Calculated properties

- HfSe2, sheet, -0.8% biaxial strain in its plane: SevenNet-0+D3(BJ) (machine-learned potential) (remark: without LO-TO splitting) highest zone-center phonon frequency 211 cm-1
- zirconium triselenide (P2<sub>1</sub>/m, no. 11), +2% uniaxial strain along [010]: GFN1-xTB (tight binding) volume 22.2 Å³/atom; vs experiment: unstrained ZrSe3 (P21/m): volume 23.89 Å³/atom (diffraction)
- zinc-blende Si<sub>0.5</sub>Ge<sub>0.5</sub>: r2SCAN shear modulus (Hill average) 63.09 GPa, Young's modulus (Hill average) 152.2 GPa, energy relative to the P3m1 structure 2.83 meV/atom, Poisson's ratio (Hill average) 0.206, Vickers hardness (empirical estimate) 9.526 GPa
- SnHfSrBaO<sub>6</sub> (F-43m, no. 216): r2SCAN calculated band gap 4.87 eV
- tin antimonide (P6/mmm, no. 191), at 1.5 GPa: LDA density of states within about 0.2 eV of the Fermi level 0.484 states/eV per atom, mean Fermi velocity 14.02 10⁵ m/s
- FePt (P4/mmm, no. 123), on the lattice of NiFe: PBEsol (remark: without LO-TO splitting) highest zone-center phonon frequency 355 cm-1
- calcium telluride (Fm-3m, no. 225), on the lattice of PbTe: HSE06 calculated band gap 2.58 eV; vs experiment: unstrained CaTe (Fm-3m): optical gap 4.1 eV
- Fe<sub>2</sub>Li<sub>2</sub>PAs (P4mm, no. 99), spins alternating (100) planes: PBE net magnetic moment 0.00 μB/atom
- CuLiH<sub>2</sub> (P6<sub>3</sub>/mmc, no. 194): LDA (remark: doubtful: it includes the strain energy of another functional's geometry) energy relative to the P4/mmm structure 76.56 meV/atom
- BeZnO2 (P3m1), -0.75% biaxial strain in the (0001) plane: PBEsol mean electronic relative permittivity 3.938, long-wavelength refractive index (mean over directions) 1.984, birefringence (extraordinary less ordinary index) 0.060
- Ga<sub>2</sub>Fe<sub>4</sub>NbTa (R-3m, no. 166): MACE-MPA-0 (machine-learned potential) lowest optical phonon at the zone centre (negative if imaginary) 118.7 cm⁻¹
- PdPtSi<sub>2</sub> (P2<sub>1</sub>/m, no. 11), +2.4% uniaxial strain along [001]: LDA density of states within about 0.2 eV of the Fermi level 0.280 states/eV per atom
- tetragonal silicon disulfide (I-42d, no. 122): PBE+D3 (remark: doubtful: it includes the strain energy of another functional's geometry) energy relative to the Ibam structure 14.80 meV/atom
- NbZrHfN<sub>3</sub> (Imm2, no. 44): PET-MAD-S 1.6 (machine-learned potential) bulk modulus 231 GPa
- Ge<sub>2</sub>SbAsTe<sub>5</sub> (P3m1, no. 156), +1.5% biaxial strain in the (0001) plane: rev-vdW-DF2 strain normal to the (0001) plane -1.567 %
- tetragonal lead titanate, +1.2% biaxial strain in the (100) plane: PET-MAD-S 1.6 (machine-learned potential) energy relative to the unstrained cell 1.388 meV/atom, mean in-plane stress, positive in tension 1.380 GPa
- HfPtSe4 (P2/m), +0.5% biaxial strain in the (100) plane: r2SCAN+D3(BJ) lattice constant a 6.040 Å, lattice constant b 3.760 Å, lattice constant c 6.225 Å, density 8.101 g/cm³, mean distance to the nearest neighbour 2.567 Å, shortest distance from Hf to its first shell of neighbours 2.659 Å
- PtRu<sub>4</sub> (P-3m1, no. 164), -1% biaxial strain in the (0001) plane: PBE calculated band gap 0.00 eV
- lead zirconate (I4/mcm, no. 140): PBEsol density 8.247 g/cm³, mean distance to the nearest neighbour 2.198 Å, lattice constant a 5.776 Å, lattice constant c 8.364 Å, mean distance from the Pb site to its 8 nearest neighbours 2.755 Å; vs experiment: PbZrO3 (Pbam): density 8.3 g/cm³
- SnGeO2 (P4/nmm): SCAN (remark: doubtful: it includes the strain energy of another functional's geometry) formation energy -1.27 eV/atom
- Fe4N (Pm-3m), +1% uniaxial strain along [001]: PBE (remark: doubtful) volume 11.0 Å³/atom; vs experiment: unstrained Fe4N (P-43m): volume 10.89 Å³/atom (diffraction)
- wurtzite cadmium sulfide: r2SCAN+D4 static dielectric constant 8.8; vs experiment: static permittivity 9.5 (298 K)
- Y3TaO7 (Cmcm), +2% biaxial strain in the (001) plane, other dimensions held: PBE (remark: doubtful) energy relative to the unstrained cell 10.63 meV/atom
- Sn<sub>2</sub>CO<sub>6</sub> (C222, no. 21): PBE formation energy -1.00 eV/atom
- In8N7As (Cm): SevenNet-l3i5 (machine-learned potential) volume 17.4 Å³/atom
- fluorite-type strontium bromide: PBEsol formation energy -2.28 eV/atom; vs experiment: SrBr2 (P4/n): formation enthalpy -717.6 kJ/mol (298 K)
- Sn<sub>2</sub>Pb<sub>4</sub>P<sub>2</sub>O<sub>13</sub> (Imm2, no. 44): PBEsol density 8.532 g/cm³, mean distance to the nearest neighbour 1.917 Å, lattice constant a 7.184 Å, lattice constant b 7.201 Å, lattice constant c 10.05 Å, mean distance from the P site to its 6 nearest neighbours 1.771 Å
- ordered Ga<sub>0.75</sub>Al<sub>0.25</sub>N (Cm, no. 8): r2SCAN+rVV10 calculated band gap 2.86 eV; vs experiment: Ga0.75Al0.25N (alloy, amorphous): optical gap 4.1 eV (film, from transmission cutoff near 300 nm, UV-visible transmission)
- Cd<sub>4</sub>Co<sub>3</sub> (C2/m, no. 12): PET-OMat-S (machine-learned potential) volume 17.1 Å³/atom
- ordered GaSe<sub>0.75</sub>S<sub>0.25</sub> (P3m1, no. 156), -2.4% biaxial strain in the (0001) plane: PBE+D3(BJ) lowest optical phonon at the zone centre (negative if imaginary) 20.21 cm⁻¹
- germanium monosulfide, 2D slab, on the lattice of GeSe: PBEsol mean distance to the nearest neighbour 2.358 Å, height between the outermost atoms 2.387 Å, mean distance from the S site to its 3 nearest neighbours 2.493 Å
- AlInCu<sub>2</sub>O<sub>4</sub> (P-3m1, no. 164): vdW-DF-C09 (remark: doubtful: it includes the strain energy of another functional's geometry) formation energy -1.69 eV/atom